compound, symmetry, system, method, remark, result, measured
Hf2O12Si2SnZr, No. 5, "ε_[010] = -1%, uniaxial", DFT-LDA, -, maximum distance from Sn to its first-shell neighbors 1.917 Å; avg. transverse strain εT 0.461 %, -
Gd2LaCo2, R-3, -, PBE+U, -, cell volume per atom 23.3 Å³ per atom, -
ordered Sn0.5Ge0.25Si0.25, No. 115, (001) in-plane biaxial strain of -0.5%, GFN1-xTB (tight binding), -, minimum optical phonon frequency ω_min at the Γ point (imaginary modes negative) 18.23 cm-1, -
CsCl-type YZn, -, under an applied pressure of 6 GPa, r2SCAN meta-GGA, -, density of states N(E) averaged over approximately EF ± 0.2 eV 0.938 states/eV per atom; mean magnitude of the group velocity on the Fermi surface 3.550 10⁵ m/s, -
CrCuK4S4, No. 23, (001) in-plane biaxial strain of -1%, GGA-PBEsol, -, cell volume per atom 24.7 Å³ per atom, -
defect chalcopyrite HgGa2Se4, I-4, -, MACE-MPA-0 (machine-learned potential), -, cell volume per atom 27.4 Å³ per atom, -
Ca2O6RuZr, No. 123, -, r2SCAN meta-GGA, -, cell volume per atom 12.9 Å³ per atom, -
Ge2SbScTe5, No. 156, -, vdW-DF-cx, -, mh* (harmonic average over directions) 0.109 m_e, -
ordered PbZr0.5Ti0.5O3, No. 38, -, GGA-PBE, doubtful, electron effective mass m* 0.32 m_e, -
ordered Sn0.25Si0.75, No. 160, "ε_[11-20] = +1%, uniaxial", PET-OMAD-S (machine-learned potential), -, minimum optical phonon frequency ω_min at the Γ point (imaginary modes negative) 63.35 cm-1, -
Al3AsPSb, No. 156, -, GGA-PBE, -, formation energy per atom -0.37 eV atom⁻¹, -
Y5GaN6, P-6m2, -, r2SCAN meta-GGA, -, electron effective mass m* 0.39 m_e, -
ordered Ge0.125Si0.875, No. 6, "ε_[001] = -2.4%, uniaxial", Tersoff (force field), -, minimum optical phonon frequency ω_min at the Γ point (imaginary modes negative) 134.7 cm-1, -
rubidium cadmium bromide, No. 221, -, r2SCAN meta-GGA, -, formation energy per atom -1.53 eV atom⁻¹, RbCdBr3 (Pnma): formation enthalpy = -727 kJ/mol (by solution calorimetry)
Se2SnTe2Zr, -, 2D sheet, GGA-PBEsol, -, vacuum work function 5.62 eV, -
Nb2TiRe, P2/m, -, PET-OMAD-S (machine-learned potential), without LO-TO splitting, ω_max(Γ) 241 cm-1, -
cubic perovskite rubidium lead trichloride, No. 221, -, GLLB-SC, -, calculated band gap 3.51 eV, -
CuLuS3Sr, No. 63, -, r2SCAN+rVV10, -, calculated minimum direct energy gap 1.742 eV, -
NbZr3O8, P-4m2, at 4.5 GPa, GGA-PBEsol, -, volume strain εV -2.175 %, -
BiTeI, -, sheet, r2SCAN meta-GGA, doubtful, IP 6.23 eV, -
Y8Fe5C12, C2/m, -, GGA-PBE, -, lattice constant a 27.73 Å; length of lattice vector b 3.568 Å; lattice parameter c 7.211 Å; angle between the a and c axes of the conventional cell 91.40 deg, -
ordered ScIn0.5Ga0.5O3, No. 1, "P1 chemical order, 57% hetero-pairs", GGA-PBEsol, doubtful: it includes the strain energy of another functional's geometry, energy per atom referenced to the Cm-ordered phase with 29% unlike pairs -7.850 meV/atom, -
BiClFe, No. 31, -, GGA-PBE, -, density of states N(E) averaged over approximately EF ± 0.2 eV 0.748 states/eV per atom; spin polarization near the Fermi level -37.16 %; largest local magnetic moment (spin contribution) 2.563 μ_B, -
CsCl-type CoFe, -, -, DFT-LDA, -, elastic stiffness c12 213.8 GPa; elastic stiffness c44 150.7 GPa; largest local magnetic moment (spin contribution) 2.532 μ_B; νH 0.323; longitudinal sound velocity vl (polycrystalline) 6.525 km s⁻¹; polycrystalline shear wave velocity 3.337 km s⁻¹, ordered moment = 2.9 μB (for Fe)
ordered Si0.125Ge0.875, No. 156, "ε_[0001] = -3%, uniaxial", GGA-PBEsol, -, avg. transverse strain εT 0.606 %, -
arsenic triiodide, -, "2D sheet, biaxially strained in plane by +0.5%", HSE06@PBE, -, electron affinity 3.60 eV, -
O6Si2Ti, No. 5, "+1.5% (001) biaxial strain, out-of-plane dimension fixed", GGA-PBE, -, mh* (harmonic average over directions) 2.829 m_e; ΔE vs. the undeformed cell 1.109 meV/atom; avg. in-plane stress (+ = tension) 1.118 GPa, -
In2GaAlO6, P-6m2, -1.5% biaxial strain in the (0001) plane, MACE-MPA-0 (machine-learned potential), -, cell volume per atom 11.4 Å³ per atom, -
L21 Co2GeNi, -, -, r2SCAN meta-GGA, -, magnetic moment per atom 0.85 μB per atom, -
cesium sodium lanthanum chloride, No. 225, at the lattice parameters of Cs2NaInCl6, GGA-PBEsol, -, calculated minimum direct energy gap 5.172 eV, -
NbReS3Te, P3m1, -, PBE+D3(BJ), -, cell volume per atom 18.8 Å³ per atom, -
O5TaV, No. 11, (010) in-plane biaxial strain of +3%, r2SCAN meta-GGA, -, cell volume per atom 13.4 Å³ per atom, unstrained O5TaV (Pnma): volume = 16.19 Å³/atom (diffraction)